Experimentally, TiSrO3 (Pm-3m) has a band gap of 3.2 eV (298 K). cubic TiSrO3 was studied in PBE0, where its calculated energy band gap equals 4.07 eV.
BiK2SbF12 in Cmmm was studied in SCAN, where its calculated energy band gap equals 3.80 eV.
A sheet of W4S7Te in Cm (1 layer) was studied in HSE06@PBE, where its calculated energy band gap equals 2.34 eV.
Cd2CaSb2 in P-3m1 was studied in PBE, where its calculated energy band gap equals 0.21 eV.
Within PBE0@PBE, the (010) ZnCd2SeTe2 surface in Imm2 (6.6 Å film) is found to have a calculated energy band gap of 2.58 eV.
In experiments on SnO2 (P42/mnm), the band gap is 3.6 eV (n-type). Within WC, rutile SnO2 in P42/mnm is found to have a calculated energy band gap of 0.90 eV.
Experiment gives TiB (Pnma) a band gap of 0 eV (a metal, no gap). Within SCAN, B27-TiB is found to have a calculated energy band gap of 0.00 eV.
When RuSi (P213) is measured, the band gap is 0.31 eV (activated resistivity). FeSi-type RuSi in P213 was studied in r2SCAN0 (remark: doubtful: the step to a band edge, which was taken from another method's bands, may not hold here), where its calculated energy band gap equals 1.36 eV.
When bulk Mo (Im-3m) is measured, the band gap is 0 eV (a metal, no gap). Within LDA (VWN), the (110) surface of Mo in Im-3m (6.7 Å film) is found to have a calculated energy band gap of 0.00 eV.
Within r2SCAN0, Al2In3As5 in Imm2 is found to have a calculated energy band gap of 1.80 eV.
Measurements on bulk TaSi2 (P6222) find a band gap of 0 eV (a metal, no gap). Within r2SCAN+SOC, the (0001) C40 TaSi2 surface in P6222 (11.0 Å film) is found to have a calculated energy band gap of 0.00 eV.
Within HSE06@PBE, GaInBN3 in P63/m is found to have a calculated energy band gap of 2.55 eV.
As measured, bulk PtGe (Pnma) has a band gap of 0 eV (a metal, no gap). Within PBE, the (100) orthorhombic PtGe surface (5.7 Å film) is found to have a calculated energy band gap of 0.00 eV.
Within HSE06, rhombohedral MoS2 is found to have a calculated energy band gap of 1.33 eV.
Within PBEsol, a (110) film of ZnSe (about 12 Å thick) is found to have a calculated energy band gap of 1.71 eV.
AlGa3InPAs4 in Cm was studied in r2SCANh, where its calculated energy band gap equals 1.52 eV.